DFT results

Formula & Space group & System & Theory & Remark & Result & measured \\
\hline
ZnMg$_2$O$_3$ & Immm, No. 71 & +1.6% uniaxial strain along [001], other dimensions held & HSE06 & - & calculated smallest direct gap 5.133 eV & - \\
MoZnN$_2$ & P6$_3$/mmc, No. 194 & - & LDA & - & calculated smallest direct gap 1.518 eV & - \\
Pb$_4$CaSe$_3$S$_2$ & Cm, No. 8 & - & sX-LDA & - & calculated smallest direct gap 1.277 eV & - \\
Be$_3$CdS$_4$ & R3m, No. 160 & at 0.5 GPa & HSE06 & - & calculated smallest direct gap 3.063 eV & - \\
InB$_3$SbAs$_3$ & Pm, No. 6 & - & TASK & - & calculated smallest direct gap 0.542 eV & - \\
Ga$_4$CN$_2$O & I-42m, No. 121 & - & HSE06 & - & calculated smallest direct gap 2.853 eV & - \\
W$_3$MoO$_{12}$ & Pm, No. 6 & +1.6% biaxial strain in the (001) plane, other dimensions held & HSE06 & doubtful: two programs disagree under PBEsol & calculated smallest direct gap 2.411 eV & - \\
Ca2InSbO6 & C2/m & - & r2SCAN & - & calculated smallest direct gap 3.126 eV & Ca2InSbO6 (P21/c): band gap = 4.5 eV (powder, diffuse reflectance) \\
Sr5Se4Te & Immm & +3.6% uniaxial strain along [001], other dimensions held & r2SCAN0 & - & calculated smallest direct gap 3.832 eV & - \\
wurtzite InAs & P63mc & -1.6% uniaxial strain along [0001] & GW (G0W0@HSE06) & - & calculated smallest direct gap 0.649 eV & InAs (wurtzite, P63mc): band gap = 0.44 eV (nanostructure, 300 K, polarized photocurrent spectroscopy) \\
CdBe$_4$Te$_5$ & I-4m2, No. 119 & +1.6% uniaxial strain along [001] & HSE06 & - & calculated smallest direct gap 2.546 eV; energy relative to the unstrained cell 1.397 meV/atom; uniaxial stress, positive in tension 1.151 GPa & - \\
Zn$_2$HgMg$_2$Te$_5$ & R3m, No. 160 & +4.5% shear strain between [0001] and [11-20] & r2SCAN & - & calculated smallest direct gap 1.030 eV & - \\
CsRbSrS2O8 & R3m & - & TASK & - & calculated smallest direct gap 8.796 eV & - \\
GaInS$_3$ & Cmc2$_1$, No. 36 & -1% uniaxial strain along [100] & HSE06+D3(BJ) & - & calculated smallest direct gap 3.049 eV; energy relative to the unstrained cell 0.723 meV/atom; uniaxial stress, positive in tension -1.085 GPa & unstrained GaInS3 (P61): band gap = 2.73 eV (imaging spectroscopic ellipsometry) \\
Ga$_7$PAs$_6$ & R3m, No. 160 & - & HISS & - & calculated smallest direct gap 1.893 eV & - \\
PbCaF$_6$ & Fm-3m, No. 225 & at 4 GPa & HISS & - & calculated smallest direct gap 7.510 eV & - \\